Calculated properties

GaTaMn₂ [Fm-3m, no. 225] by r²SCAN → calculated density 10.26 g/cm^3, signed distance to the hull of all other phases (positive above) 63 meV atom⁻¹, cohesive energy 4.45 eV/atom, total density of states (TDOS) at EF 0.68 per eV per atom
CdI2-type platinum dioxide by r²SCAN+rVV10 → compression modulus 100 GPa; vs observed: PtO2 (Pa-3): bulk modulus 314 GPa
GaMgBaLiSiN₄ [I4₁/a, no. 88] by r²SCAN+rVV10 → G-modulus 83 GPa, Young's modulus 205 GPa
W₆Zn₅K₄O₂₅ [R3, no. 146] by r²SCAN → calculated density 4.94 g/cm^3, signed distance to the hull of all other phases (positive above) 108 meV atom⁻¹, cohesive energy 5.34 eV/atom